* ordered Sc0.75In0.25N [P-43m]: PBE lowest zone-centre optic mode frequency (negative when imaginary) 155.9 cm-1
* Ru2RhNi [P3m1]: PBE lowest zone-centre optic mode frequency (negative when imaginary) 112.1 cm-1
* MgZnTe2 [P3m1], -1% biaxial strain in the (0001) plane: LDA theoretical direct band gap 1.330 eV
* alpha-Ti3C2Si: CHGNet 0.3.0 (machine-learned potential) atomic volume 12.0 Å3/atom; vs experiment: volume 11.96 Å³/atom (diffraction)
* half-Heusler TaFeSb [F-43m]: PET-OMat-S (machine-learned potential) G_VRH 80.55 GPa, modulus of elasticity (Hill average) 209.4 GPa, single-crystal elastic constant C11 323.2 GPa, single-crystal elastic constant C12 100.2 GPa, single-crystal elastic constant C44 64.65 GPa, Poisson's ratio νH in the Hill approximation 0.300
* InLi3O2 [R-3m]: PBE formation enthalpy -1.22 eV atom⁻¹
* Ta2CrC3 [Immm], +1% (001) biaxial strain: PBEsol magnetic moment per atom 0.34 μ_B/atom
* Ba2ScTaO6 [P4/mmm], -3.6% biaxial strain parallel to (001), zero out-of-plane strain: PBE ΔE vs. the undeformed cell 51.64 meV per atom, half-trace of the in-plane stress tensor (compression negative) -17.31 GPa
* InGaCl2Br2 [C2/m], -1% biaxial strain in the (100) plane: LDA atomic volume 24.6 Å3/atom
* NbRuMo [P3m1]: MACE-MPA-0 (machine-learned potential) atomic volume 16.0 Å3/atom
* YScInN3 [P3m1]: r²SCAN+rVV10 (remark: doubtful) reciprocal of the direction-averaged inverse hole effective mass 0.433 m_e
* MnNbP2 [P-3m1]: PET-OMat-S (machine-learned potential) bulk modulus K 139 GPa
* HfVO4 [P4/mmm], under 12 GPa: PBEsol length of lattice vector a 3.406 Å, cell parameter along the c axis 4.790 Å, mass density 8.768 g cm⁻³, average nearest-neighbour interatomic distance 2.060 Å, minimum distance from O to its nearest neighbors 2.049 Å, longest O–X distance (X = first-shell neighbor) 2.510 Å
* Janus MoSSe [P3m1], with the lattice vectors of GeSSe: rev-vdW-DF2 (remark: doubtful) DOS near EF (about ±0.2 eV) 0.427 states/eV per atom
* V4CN3 [Cmmm], with the lattice vectors of Nb4CN3: PBEsol average nearest-neighbour interatomic distance 2.135 Å, average of the 6 shortest interatomic distances from the V site 2.203 Å
* GeCSi10 [Cm], +2.25% shear strain between [010] and [001]: r2SCAN (remark: without LO-TO splitting) highest optical phonon frequency at Γ 683 cm-1
* CdZn3SeTe3 [P3m1], under 4.5 GPa: PBE theoretical direct band gap 0.290 eV
* marcasite FeS2 [Pnnm], +3% biaxial strain in the (001) plane, other dimensions held: PBE (remark: without LO-TO splitting) highest optical phonon frequency at Γ 411 cm-1; vs experiment: unstrained FeS2 (Pnnm): highest zone-centre phonon 455 cm⁻¹ (Raman scattering)
* Fe5Co4Ni [R-3m], +2.25% biaxial strain in the (0001) plane: EAM (force field) atomic volume 11.8 Å3/atom
* Cu3NiO4 [Pmn21]: r2SCAN highest spin magnetic moment among all atomic sites 1.680 μB
* Al4NPAs2 [R3m], under 3 GPa: PBEsol atomic volume 18.3 Å3/atom
* MgNb2S6 [P42/mnm]: RPBE (remark: doubtful: it includes the strain energy of another functional's geometry) formation enthalpy -0.76 eV atom⁻¹
* TiGeSi2O8 [Immm]: r2SCAN theoretical direct band gap 2.143 eV
* Rb2Fe2Zn4O7 [P42/mnm]: PBE+U magnetic moment per atom 0.00 μ_B/atom